Simulation summary

crystal & space group & case & observed & theory & result \\
\hline
TiTaRuCo3 & R3m & - & - & r2SCAN meta-GGA & electronic DOS in a window of about ±0.4 eV centered on the Fermi energy 1.328 states/eV per atom \\
Nb$_{4}$FeCu intermetallic & P4/mbm & SL with (m, n) = (2, 2) & - & DFT (PBEsol) & average volume per atom 15 Å3/atom \\
SrAlBi2 & P4/mmm & - & - & r²SCAN+D4 & heat of formation -0.3 eV per atom \\
Ir$_{3}$Co intermetallic & I4/mmm & - & - & DFT (PBEsol) & electronic DOS in a window of about ±0.4 eV centered on the Fermi energy 1.175 states/eV per atom; electron spin polarization in an energy window around E$_{F}$ -1.79 %; largest atomic spin magnetic moment 0.993 μB \\
Pb2SeS & P-3m1 & 3 + 3 superlattice & - & r2SCAN meta-GGA & average volume per atom 28 Å3/atom \\
WNiRh & C2/m & 2 + 2 superlattice & - & WC & electronic DOS in a window of about ±0.4 eV centered on the Fermi energy 0.707 states/eV per atom \\
cadmium lead arsenide CdPbAs$_{2}$ & I-42d & - & - & r2SCAN meta-GGA & average volume per atom 30 Å3/atom \\
tantalum aluminum silicide TaAlSi & P2$_{1}$/m & SL with (m, n) = (4, 4) & - & TM & electronic DOS in a window of about ±0.4 eV centered on the Fermi energy 0.365 states/eV per atom \\
Mg1 Se1 Sn1 Te1 & P6$_{3}$mc & - & - & PET-OMat-S (machine-learned potential) & heat of formation -0.6 eV per atom \\
Hf$_{6}$MnInBi intermetallic & P-6 & - & - & DFT (PBEsol) & heat of formation -0.2 eV per atom \\
Pd$_{2}$AgGa intermetallic & P4/mmm & - & - & r2SCAN meta-GGA & average volume per atom 15 Å3/atom \\
TaMoCoRh intermetallic & Pmmm & - & - & PET-OMat-S (machine-learned potential) & average volume per atom 14 Å3/atom \\
TaNb2In & P2/c & 2 + 2 superlattice & - & HSE06 hybrid DFT & electronic DOS in a window of about ±0.4 eV centered on the Fermi energy 0.573 states/eV per atom \\
Mo$_{2}$CoCu intermetallic & Pmm2 & - & - & AM05 & electronic DOS in a window of about ±0.4 eV centered on the Fermi energy 0.806 states/eV per atom \\
lanthanum silver oxide LaAgO$_{3}$ & Ama2 & - & - & r2SCAN meta-GGA & energy at which optical absorption first reaches 10 per micrometre 1.989 eV; reflectivity at 589 nm 31.66 %; real part of the complex refractive index at 589 nm 3.390; optical constant k at λ = 589 nm 0.755; real part of the complex refractive index at 193 nm 2.074; optical constant k at λ = 193 nm 0.793 \\
A-type yttrium oxide & P-3m1 & - & Y2O3 (Ia-3): Young's modulus = 176 GPa (polycrystal, compiled measured moduli); Y2O3 (cubic, Ia-3): shear modulus = 66.3 GPa & DFT (PBEsol) & polycrystalline shear modulus in the Voigt-Reuss-Hill approximation 51.43 GPa; Young's modulus (Voigt–Reuss–Hill average) 138.6 GPa; c$_{11}$ 259.2 GPa; c$_{12}$ 149.5 GPa; c$_{13}$ 101.3 GPa; c$_{33}$ 182.3 GPa \\
Al2 Co2 Cu1 In2 Ni1 & Pmm2 & SL with (m, n) = (1, 1) & - & AM05 & net magnetization 0.0 μB per atom \\
FeNi$_{2}$W intermetallic & P4/mmm & - & - & DFT (PBEsol) & electronic DOS in a window of about ±0.4 eV centered on the Fermi energy 0.762 states/eV per atom \\
Be1 Mg2 S1 Se2 & Imm2 & - & - & r2SCAN meta-GGA & heat of formation -1.3 eV per atom \\
barium scandium bismuth nitride Ba$_{2}$ScBiN$_{6}$ & P4/mmm & SL with (m, n) = (2, 2) & - & r2SCAN meta-GGA & heat of formation 0.4 eV per atom \\
Re2AlGaSi2 & P21/m & 2 + 2 superlattice & - & PET-OMAD-S (machine-learned potential) & polycrystalline shear modulus in the Voigt-Reuss-Hill approximation 145.1 GPa; Young's modulus (Voigt–Reuss–Hill average) 351.3 GPa; polycrystalline Poisson's ratio ν (Hill average) 0.210; aggregate compressional wave velocity V$_{P}$ 6.058 km s⁻¹; speed of sound (shear waves, polycrystal) 3.669 km s⁻¹; Debye temperature from elastic constants 507.2 K \\
ordered Mg$_{0.5}$Zn$_{0.5}$S$_{0.25}$Se$_{0.75}$ & Fmm2 & SL with (m, n) = (1, 1) & - & r2SCAN meta-GGA & average volume per atom 24 Å3/atom \\
ordered TaSi$_{0.5}$Ge$_{1.5}$ & Amm2 & - & - & HISS & electronic DOS in a window of about ±0.4 eV centered on the Fermi energy 0.210 states/eV per atom \\
Sc3Cu2 & P-3m1 & - & - & r2SCAN meta-GGA & average volume per atom 20 Å3/atom \\